crystal & space group & method & volume [Å³/atom] & experiment \\
\hline
orthorhombic Bi$_{2}$In$_{3}$O$_{4}$F$_{7}$ & Aem2 & r2SCAN+rVV10 & 13 & - \\
triclinic Sc$_{13}$Hf$_{15}$N$_{29}$ & P1 & r2SCAN+rVV10 & 12 & - \\
orthorhombic LiTi$_{2}$N$_{3}$ & Fddd & r2SCAN meta-GGA & 9 & - \\
rhombohedral K$_{2}$BiNbO$_{6}$ & R3 & r2SCAN meta-GGA & 16 & - \\
trigonal RhAuPb$_{2}$ & P$\bar{3}$m1 & r2SCAN meta-GGA & 23 & - \\
orthorhombic lanthanum rhodate (LaRhO$_{3}$) & Cmcm & HSE06 hybrid DFT & 12 & LaRhO3 (Pnma): volume = 12.43 Å³/atom (294 K, diffraction) \\
triclinic PtSc$_{6}$Cl$_{10}$ & P$\bar{1}$ & r2SCAN+rVV10 & 23 & - \\
Ta3V2B12 & P6/mmm & r2SCAN meta-GGA & 8 & - \\
rhombohedral Sr$_{6}$MgPt$_{7}$F$_{42}$ & R$\bar{3}$ & r2SCAN0 & 16 & - \\
triclinic Ba$_{5}$TaMo$_{4}$O$_{9}$F$_{21}$ & P1 & r2SCAN meta-GGA & 15 & - \\
monoclinic Ca$_{9}$(O$_{2}$)(OH)$_{16}$ & C2/m & r2SCAN meta-GGA & 11 & - \\
orthorhombic Ba$_{2}$TaSb$_{3}$ & Pnma & r2SCAN meta-GGA & 38 & - \\
Zr2AlGe2Sb & Cmcm & r2SCAN meta-GGA & 20 & - \\
tetragonal FeCoGa$_{2}$ & P4/mmm & r2SCAN meta-GGA & 12 & - \\
orthorhombic Li$_{3}$NbSe$_{4}$ & Pmn2$_{1}$ & r2SCAN+rVV10 & 25 & - \\
hexagonal W$_{4}$Pt$_{2}$C$_{3}$ & P6$_{3}$/mmc & r2SCAN meta-GGA & 12 & - \\
cubic Hf$_{6}$Co$_{16}$Ga$_{7}$ & Fm$\bar{3}$m & r2SCAN meta-GGA & 13 & - \\
orthorhombic aluminum antimonide (AlSb) & Pbam & r2SCAN+rVV10 & 30 & AlSb (F-43m): volume = 28.86 Å³/atom (diffraction) \\
Er3O3SeCl & R-3m & r2SCAN+rVV10 & 17 & - \\
tetragonal SrHfPd$_{2}$ & P4/mmm & r2SCAN meta-GGA & 22 & - \\
Nb8Ga3C7 & R-3m & r2SCAN meta-GGA & 13 & - \\
orthorhombic Ca$_{3}$Ga$_{2}$P$_{4}$ & Pnnm & r2SCAN meta-GGA & 22 & - \\
hexagonal Sc$_{3}$Mo$_{2}$Pb$_{2}$B$_{8}$ & P$\bar{6}$m2 & r2SCAN meta-GGA & 12 & - \\
orthorhombic SrCaZnBi$_{2}$ & Cmc2$_{1}$ & r2SCAN+rVV10 & 31 & - \\
TiV5W3Ag & P4/nmm & r2SCAN meta-GGA & 15 & - \\
tetragonal TiAg$_{2}$Al$_{5}$ & I4/mmm & r2SCAN meta-GGA & 16 & - \\
orthorhombic calcium stannate (CaSnO$_{3}$) & Pnma & r2SCAN meta-GGA & 12 & volume = 12.42 Å³/atom (diffraction) \\
cubic Ac$_{2}$FeAlO$_{6}$ & Fm$\bar{3}$m & r2SCAN+U & 12 & - \\
orthorhombic SrSmInSeS$_{3}$ & Pnma & r2SCAN+rVV10 & 24 & - \\
tetragonal Li$_{4}$Ho$_{5}$Ni$_{4}$Ge$_{6}$ & P4/mbm & r2SCAN meta-GGA & 17 & - \\
orthorhombic Hf$_{21}$Te$_{8}$Se$_{6}$ & Imm2 & r2SCAN+rVV10 & 23 & - \\
rhombohedral Ba$_{2}$La$_{2}$Bi$_{2}$Sb & R$\bar{3}$m & r2SCAN+rVV10 & 44 & - \\